Formula	Symmetry	Case	measured	Functional	Remark	Result
hexagonal OsV2C	P6_3/mmc, no. 194	(10-11) facet	-	DFT-r2SCAN	-	surface energy per unit area 2.91 J/m²
monoclinic Al2Cu2Te3S	C2, no. 5	(101) facet	-	r2SCAN+rVV10	-	surface energy per unit area 0.55 J/m²
Ce3CoGe3	Imm2	-	-	DFT-r2SCAN	-	crystal density 7.16 g/cm^3; energy relative to the most stable decomposition products 52 meV/atom; E_coh 4.74 eV atom⁻¹; density of states at the Fermi level 1.06 per eV per atom
tetragonal Al2SbAs	P-4m2, no. 115	-	-	GW (G0W0 from HSE06)	-	calculated electronic band gap 1.73 eV
Rb2LiTlF6	Fm-3m	-	-	DFT-HSE06	-	calculated electronic band gap 5.50 eV
MnFeB3	Cmcm	-	-	PBEsol+DMFT at 600 K with a fixed double counting	-	magnetic-ion character at the poorer band edge in DMFT, set to 0 if gapless or if a wide band determines the gap 0.00 %; average long-lived magnetic moment of the Fe atoms from DMFT 0.96 Bohr magnetons
monoclinic CdAg2GeTe2Se2	C2, no. 5	-	-	r2SCAN+rVV10	-	net magnetic moment μ 0.00 μB per atom
monoclinic GaAuSe2	Cc, no. 9	-	-	r2SCAN+rVV10	-	net magnetic moment μ 0.00 μB per atom
1T-ZrSe2	P-3m1	-	-	DFT-r2SCAN	-	compression modulus 25 GPa
orthorhombic Pb4AuRb3	Pmmn, no. 59	-	-	DFT-HSE06	-	calculated Eg (direct) 0.88 eV; calculated fundamental gap including spin–orbit effects 0.72 eV
SeO2	P42/mbc	-	-	DFT-HSE06	-	calculated Eg (direct) 5.43 eV
CsDyCdSe3	Cmcm	-	-	r2SCAN+rVV10	4f moments left out	net magnetic moment μ 0.00 μB per atom
Ga2AlAsS3	Cm	-	-	r2SCAN+rVV10	-	net magnetic moment μ 0.00 μB per atom
hexagonal Al3FeY3Si2	P-62m, no. 189	-	-	DFT-PBEsol	-	net magnetic moment μ 0.00 μB per atom
FeCo6	C2/m	(11-2) surface	-	DFT-r2SCAN	-	workfunction 4.88 eV
tetragonal Pd2BaSb2	P4/nmm, no. 129	-	-	DFT-r2SCAN	-	crystal density 8.03 g/cm^3; energy relative to the most stable decomposition products -32 meV/atom; E_coh 3.93 eV atom⁻¹; density of states at the Fermi level 0.51 per eV per atom
monoclinic Ti2Sc2O7	C2/m, no. 12	-	-	DFT-r2SCAN	-	net magnetic moment μ 0.00 μB per atom
orthorhombic BaSiN2	Cmce, no. 64	-	band gap = 4.1 eV (powder, diffuse reflectance)	DFT-HSE06	-	calculated electronic band gap 4.12 eV
AlVO3	R-3	start: HSE06	-	G0W0 from HSE06	-	QP energy gap Eg from HSE06-based G0W0 3.43 eV; smallest same-spin direct gap from G0W0 on top of HSE06 3.49 eV; CBM spin splitting ΔE_CBM (G₀W₀/HSE06) 0.00 eV; VBM exchange splitting ΔEex (G₀W₀/HSE06) 0.00 eV
KBaAlH6	Pnma	-	-	DFT-r2SCAN	-	net magnetic moment μ 0.00 μB per atom
monoclinic AlSI	P2_1/m, no. 11	(10-1) facet	-	DFT-r2SCAN	-	surface energy per unit area 0.03 J/m²
Li3TbAs2	P-3m1	-	-	DFT-r2SCAN	4f levels left out	calculated electronic band gap 0.44 eV
rhombohedral CaSb2Te4	R-3m, no. 166	-	-	r2SCAN+rVV10	-	average volume per atom 32.9 Å3/atom
monoclinic gold(III) phosphate	C2/c, no. 15	-	-	AFQMC on cohesion (with the RPA's size correction)	-	cohesive energy from auxiliary-field quantum Monte Carlo 4.364 eV atom⁻¹; proportion of the cohesion energy arising from correlation effects 50 %